DFT results

Crystal, Symmetry, lab value, Functional, Formation energy [eV atom⁻¹]
trigonal antimony telluroiodide, P3m1, "SbTeI (C2/m): formation enthalpy = -55.9 kJ/mol (at 298 K, by electromotive force measurements)", rev-vdW-DF2, -0.24
monoclinic InYGe2O7, C2, -, HSE, -2.21
cubic Lu2Na3Cs3F12, Ia-3d, -, r²SCAN, -3.52
LiPdAgSb, F-43m, -, r²SCAN, -0.39
BaTiO3, C2221, "BaTiO3 (P4mm): formation enthalpy = -1659.8 kJ/mol, or -3.4405 eV/atom (298 K)", r²SCAN, -3.38
monoclinic SnSr3Se2S2, Cm, -, r²SCAN, -1.92
CaZn, Cmcm, -, GGA-PBEsol, -0.22
rhombohedral MoSr3O6, R-3, -, r²SCAN, -2.84